Calculated properties

Q: What does MACE-MPA-0 (machine-learned potential) give for PdNiBi2 intermetallic in P-3m1, trigonal?
A: The volume per atom is 21.4 Å³/atom.

Measurements on InP (F-43m) find a volume of 25.27 Å³/atom (diffraction).
Task: estimate the LDA result for WZ InP.
Answer: volume per atom 24.6 Å³/atom

Q: What does PET-OMat-S (machine-learned potential) give for ordered Na0.25Li0.75Cl in Pm-3m, cubic?
A: The volume per atom is 18.8 Å³/atom.

Q: What does PET-OMat-S (machine-learned potential) give for titanium nickel silicide (TiNiSi2) in Pmmn, orthorhombic?
A: The volume per atom is 13.6 Å³/atom.

Q: What does MACE-MPA-0+D3(BJ) (machine-learned potential) give for Ti2Pt2GeSi in R3m?
A: The volume per atom is 17.0 Å³/atom.

In experiments on Ti (P63/mmc), the volume is 17.64 Å³/atom (diffraction).
Task: estimate the PET-OMat-S (machine-learned potential) result for omega-Ti.
Answer: volume per atom 17.1 Å³/atom

Task: estimate the GGA-PBE result for AlGaNAs in P3m1, trigonal.
Answer: volume per atom 17.1 Å³/atom

Q: What does PET-MAD-S 1.6 (machine-learned potential) give for sodium tin phosphide (NaSnP) in P63mc, hexagonal?
A: The volume per atom is 25.2 Å³/atom.

Q: What does PET-OMAD-S (machine-learned potential) give for Sn3Ge3SeS2Te3 in Cm, monoclinic?
A: The volume per atom is 25.6 Å³/atom.

As measured, ZnNa2GeO4 (Pc) has a volume of 13.26 Å³/atom (diffraction).
Task: estimate the GGA-PBE result for ZnNa2GeO4 in C2/m, monoclinic.
Answer: volume per atom 10.8 Å³/atom

Task: estimate the GGA-PBE result for AgKHN in R3m, rhombohedral.
Answer: volume per atom 17.3 Å³/atom

Measurements on Al2O3 (R-3c) find a volume of 8.48 Å³/atom (diffraction).
Q: What does PET-OMAD-S (machine-learned potential) give for Al2O3 in R3m?
A: The volume per atom is 9.1 Å³/atom.

In the lab, TaNO (P21/c) shows a volume of 10.66 Å³/atom (diffraction).
Q: What does MACE-MPA-0 (machine-learned potential) give for baddeleyite-type TaNO?
A: The volume per atom is 10.9 Å³/atom.

Task: estimate the r²SCAN result for ZnAg3 in P63/mmc.
Answer: volume per atom 16.5 Å³/atom

When LaAl2Ge2 (P-3m1) is measured, the volume is 22.43 Å³/atom (diffraction).
Q: What does GGA-PBE give for lanthanum aluminum germanide (LaAl2Ge2) in P-3m1, trigonal?
A: The volume per atom is 22.9 Å³/atom.

Task: estimate the GGA-PBEsol result for SiGe5C6 in P31m.
Answer: volume per atom 11.6 Å³/atom

Task: estimate the PET-MAD-S 1.6 (machine-learned potential) result for iridium molybdenum oxide (IrMoO5) in Amm2, orthorhombic.
Answer: volume per atom 12.9 Å³/atom

Q: What does r2SCAN+D3(BJ)-ATM give for AlGaInScO6 in Cm, monoclinic?
A: The volume per atom is 10.9 Å³/atom.

Task: estimate the GGA-PBE result for indium gold sulfide (InAuS3) in Cc, monoclinic.
Answer: volume per atom 25.0 Å³/atom

Task: estimate the MACE-MPA-0 (machine-learned potential) result for NbTa2CN2 in P3m1, trigonal.
Answer: volume per atom 11.1 Å³/atom

Q: What does MACE-MPA-0 (machine-learned potential) give for niobium vanadium nitride (Nb5VN6) in P-6, hexagonal?
A: The volume per atom is 11.2 Å³/atom.

Q: What does r²SCAN give for barium lead hafnium oxide (BaPbHf2O6) in P4/mmm, tetragonal?
A: The volume per atom is 14.3 Å³/atom.

Task: estimate the PET-OMAD-S (machine-learned potential) result for Al2GaIn2PAs4 in Cm, monoclinic.
Answer: volume per atom 24.2 Å³/atom

Q: What does GGA-PBE give for Na3LiH8O4Cl4 in C2/m?
A: The volume per atom is 13.8 Å³/atom.